CuAg7O4 [R-3m, no. 166], V_{Ag}^0 center (site 3 of 3), simulation box of 24 atoms by r2SCAN meta-GGA -> calculated largest energy gap near the Fermi level 0.371 eV, calculated highest occupied to lowest unoccupied eigenvalue gap 0.000 eV
ordered Sn0.5Si0.5O2 [P-421m, no. 113], (100) slab, 11.3 Å thin film by DFT (PBEsol) -> calculated E_g (direct) 1.846 eV
NaVO2 [C2/m], neutral Na vacancy, under +1.5% of biaxial strain in the (001) plane ({0001} on the underlying hexagonal axes), 36-atom cell by DFT (PBEsol) (remark: not the ground state) -> total spin moment per cell 17 μ_B, highest spin moment of any atom 1.448 μ_B
YNbO4 [P21], neutral Nb vacancy, 24-atom cell by DFT (PBEsol) -> calculated highest occupied to lowest unoccupied eigenvalue gap 0.678 eV
Pt3Se4S2 [R3, no. 146], atomically thin sheet, 2 monolayers by r²SCAN+D3(BJ)-ATM (remark: doubtful) -> electron affinity (EA) 4.29 eV
SrCo2As2 [I4/mmm], (101) surface, 3.7 Å film by DFT-LDA -> net spin moment 0.30 Bohr magnetons per atom
ordered Ge1.5Sn1.5N4 [P-6, no. 174] by DFT (PBEsol) (remark: doubtful) -> formation enthalpy 0.08 eV/atom
WSeTe [P63mc], As substituting for Te, 1 in 8 by MACE-MPA-0+D3(BJ) (machine-learned potential) -> substitutional energy -0.13 eV
GaBAs2 [R3m, no. 160], As_{Ga}^0 center, simulation box of 28 atoms by DFT (PBE) -> average outward displacement of the defect's nearest neighbors 0.108 Å, largest displacement of a host atom 0.260 Å
Hf2ZrTiO8 [P-4m2, no. 115], P_{O} center (next to 2 Hf and 1 Ti), substitution level 1/16 by HSEsol -> calculated largest energy gap near the Fermi level 0.338 eV, calculated highest occupied to lowest unoccupied eigenvalue gap 0.000 eV
TiNbAlC [P-6m2] by DFT (PBEsol) -> mean density of states in a window of roughly ±0.4 eV centred on E_F 0.345 states/eV per atom
Sr (strontium), (10-10)-oriented film, approx. thickness 11 Å, Mg instead of the outermost Sr by DFT (PBEsol) -> mean density of states in a window of roughly ±0.2 eV centred on E_F 1.293 states/eV per atom
Co2Ni3Cu2 [R3m] by DFT (PBE) -> mean density of states in a window of roughly ±0.2 eV centred on E_F 1.035 states/eV per atom, electron spin polarization in an energy window around E_F -65.93 %, highest spin moment of any atom 1.774 μ_B
SrTe2 [Pa-3, no. 205], (001) slab, 11.9 Å thin film by PET-MAD-S 1.6 (machine-learned potential) -> γ_surf 0.28 J m-2
InS [P63/mmc], sheet, 1 layer by PBE+D3(BJ) -> cleavage energy E_cl 0.29 J m-2
fcc thorium by PET-MAD-S 1.6 (machine-learned potential) -> elastic modulus C11 48.62 GPa, elastic modulus C12 77.59 GPa, elastic modulus C44 45.25 GPa [experimental value: C11 = 75.3 GPa (cubic, single crystal, 300 K), C12 = 48.9 GPa (single crystal, 298 K, adiabatic), C44 = 47.8 GPa (single crystal, 300 K, ultrasonic resonance and pulse-echo)]
Ni3In2Bi2 [C2/m] by vdW-DF-C09 -> atomic volume 19.1 Å^3/atom
rucklidgeite (PbBi2Te4), atomically thin sheet, 1 layer thick by optB88-vdW -> calculated E_g (direct) 1.320 eV
3C-germanium carbide by HSE06 hybrid DFT -> calculated largest energy gap near the Fermi level 2.407 eV, calculated highest occupied to lowest unoccupied eigenvalue gap 2.407 eV
HfMoS4 [Cm] by r²SCAN+rVV10 (remark: doubtful) -> mean density of states in a window of roughly ±0.4 eV centred on E_F 0.138 states/eV per atom
WGeSi, (110)-oriented film, approx. thickness 14 Å, Pt instead of the outermost Ge by r2SCAN meta-GGA -> vacuum work function 5.01 eV
fct iron platinum, (110) slab, 11.4 Å thin film by DFT (PBE) (remark: doubtful: it includes the strain energy of another functional's geometry) -> γ_surf 2.11 J m-2
GaAl5As6 [Pmm2, no. 25], Se_{As} center (site 3 of 4), substitution level 1/24 by PET-OMat-S (machine-learned potential) -> substitutional energy -0.29 eV
WMoS2Se2, atomically thin sheet, +2.25% in-plane biaxial strain by r2SCAN meta-GGA -> electron affinity (EA) 4.21 eV
InGa2AlAs4 [R3m, no. 160], V_{As}^0 center (next to 4 Ga), simulation box of 32 atoms by DFT (PBE) -> average outward displacement of the defect's nearest neighbors -0.094 Å, largest displacement of a host atom 0.483 Å
TiNbCo4 [F-43m, no. 216], Ru_{Co} center, substitution level 1/16 by AM05 (remark: doubtful) -> total spin moment per cell 5.285 μ_B
KF [Fm-3m] by r2SCAN meta-GGA -> calculated bandgap energy 6.91 eV [experimental value: band gap = 11.0 eV]
AuSbTe2 [R3m, no. 160], (11-20) slab, 6.2 Å thin film by RPBE (remark: doubtful: it includes the strain energy of another functional's geometry) -> γ_surf 0.13 J m-2
Nb6CN2 [P312, no. 149] by DFT (PBEsol) -> formation enthalpy -0.95 eV/atom
H4MnO2Br2 [C2/m, no. 12] by TPSS -> highest spin moment of any atom 4.466 μ_B
zinc blende ZnS, (110) slab, 9.6 Å thin film by PBEsol+D3 -> electron affinity (EA) 3.42 eV [experimental value: electron affinity = 3.8 eV ((110) face, photoemission ionisation energy minus band gap)]
IrPtGeSi [Pmn21, no. 31], (100) slab, 7.2 Å thin film by DFT (PBEsol) -> calculated bandgap energy 0.00 eV